HSE predicts that InAl3N2As2 (P3m1) has a cell volume per atom of 17.3 Å³ per atom.
sX-LDA predicts that Bi4Sb2S3 (P-3m1) has a cell volume per atom of 27.5 Å³ per atom.
DFT-LDA predicts that NaAgAl2S2Te2 (C2) (remark: doubtful: it includes the strain energy of another functional's geometry) has a formation enthalpy of -0.72 eV atom⁻¹.
WC predicts that ZrTe (P-6m2) (-1.5% uniaxial strain along [11-20]) has a minimum optical phonon frequency ω_min at the Γ point (imaginary modes negative) of 202.0 1/cm.
HSE12s gives WTaMo4 (Cmmm) a cell volume per atom of 15.8 Å³ per atom.
GGA-PBEsol predicts that frankdicksonite (BaF2) (started as C2/m) has a formation enthalpy of -3.91 eV atom⁻¹. In the lab, it shows a formation enthalpy of -1207.1 kJ/mol, or -4.1703 eV/atom (298 K).
DFT-LDA predicts that ordered BiSbSe0.5S0.5Te2 (P2/m) has an energy relative to the composition-weighted average of BiSbSeTe2 and BiSbSTe2 in their P2/m forms of 3.328 meV per atom, an isotropic shear modulus μ (Hill approximation) of 23.98 GPa, a modulus of elasticity (Hill average) of 59.85 GPa, a maximum phonon frequency at Γ (simulation cell) of 182.9 1/cm and a Voigt-Reuss-Hill Poisson ratio ν_VRH of 0.248.
DFT-LDA gives Zn4GaAl (Pmmm) a density of electronic states g(E) within roughly 0.2 eV on either side of the Fermi level of 0.285 states/eV per atom.
GGA-PBEsol gives Ca2AgAu (Amm2) a minimum optical phonon frequency ω_min at the Γ point (imaginary modes negative) of 70.94 1/cm, an electron-phonon coupling constant λ of 0.273 and an electronic mean free path at T = 300 K of 11.97 nm.
mBEEF gives RbMgAgTe2 (I-4m2) (+0.5% uniaxial strain along [001]) a calculated VBM–CBM gap of 2.12 eV.
GGA-PBEsol gives alpha-ThSi2-type LaGe2 (+0.5% uniaxial strain along [001]) a cell volume per atom of 23.3 Å³ per atom.
r2SCAN+rVV10 predicts that Ir2FeNi (I-4m2) has a net spin moment of 0.99 μB per atom.
optB88-vdW gives AlB3P3As (Pm) a cell volume per atom of 14.5 Å³ per atom.
PET-OMat-S (machine-learned potential) predicts that TiHf2Ga (P4/mmm) has an isotropic shear modulus μ (Hill approximation) of 51.91 GPa, a modulus of elasticity (Hill average) of 133.8 GPa, a C11 of 155.7 GPa, a C12 of 79.34 GPa, a C13 of 81.38 GPa and a C33 of 155.9 GPa.
r²SCAN predicts that MgZrZnSn (Pmmm) has an electron-phonon coupling constant λ of 0.208 and an electronic mean free path at T = 300 K of 15.63 nm.
mBEEF predicts that ordered BeSn0.5Ge0.5As2 (I-4) has a formation enthalpy of -0.26 eV atom⁻¹.
GGA-PBEsol predicts that SrAg2Y (Fm-3m) has a bulk modulus of 53 GPa.
r²SCAN predicts that Ba2SrWO6 (Fm-3m) (remark: without LO-TO splitting) has a maximum zone-center phonon frequency (no LO-TO splitting) of 849 1/cm.
MACE-MPA-0+D3(BJ) (machine-learned potential) gives rhombohedral WS2 (+6.75% shear strain between [11-20] and [0001]) (remark: without LO-TO splitting) a maximum zone-center phonon frequency (no LO-TO splitting) of 428 1/cm. Experiment gives unstrained WS2 (P63/mmc) a highest zone-centre phonon of 438.3 cm⁻¹ (powder, 300 K, infrared reflectance).
PET-OMat-S (machine-learned potential) gives BeZnS2 (P-4m2) a minimum optical phonon frequency ω_min at the Γ point (imaginary modes negative) of 145.5 1/cm, an average lattice thermal conductivity at 300 K of 24.95 W/(m K), an in-plane (⊥ c) lattice thermal conductivity at 300 K of 28.21 W/(m K), a lattice contribution to the c-axis thermal conductivity at 300 K of 18.44 W/(m K) and a directionally averaged lattice thermal conductivity at 300 K without isotope scattering of 27.35 W/(m K).
HSE predicts that HfTiSi (P4/nmm) (+0.8% uniaxial strain along [110]) has a density of electronic states g(E) within roughly 0.2 eV on either side of the Fermi level of 0.605 states/eV per atom, an energy relative to the unstrained structure of 0.614 meV per atom and a uniaxial stress (tension positive) of 1.513 GPa.
r²SCAN predicts that TlCoCl3 (P63/mmc) (remark: doubtful: the cells may be in different spin or electronic states, so their differences needn't come from the stated change) has a calculated VBM–CBM gap of 0.58 eV.
GGA-PBEsol predicts that MgCd2Zn3S6 (Cm) has a v_t (polycrystal) of 2.413 km/s and a Debye temperature from elastic constants of 290.1 K.
HSE gives ordered Mg0.2Cd0.8S0.6Te0.4 (R3m) a cell volume per atom of 28.8 Å³ per atom.